brucite MgH2O2 (P-3m1) | MACE-MPA-0+D3(BJ) (machine-learned potential) | volume: 8.0 Å³ per atom [expt.: volume 8.15 Å³/atom (diffraction)]
Cd4S2SeTe (Cm), -3% (001) biaxial strain, out-of-plane dimension fixed | r2SCAN meta-GGA (remark: doubtful) | energy relative to the unstrained cell: 20.97 meV/atom
Sr3SSe2 (P-6m2) | DFT (PBE) | density: 4.140 g/cm³ | mean distance to the nearest neighbour: 3.100 Å | lattice constant a: 4.333 Å | lattice constant c: 22.34 Å | mean distance from the Sr site to its 6 nearest neighbours: 3.119 Å
Mn2PtPd (Pmmm), ε_[100] = +3.6%, uniaxial | DFT (PBE) (remark: doubtful: the run may have ended in a false, metastable or unconverged electronic or spin state) | density of states within about 0.4 eV of the Fermi level: 0.449 states/eV per atom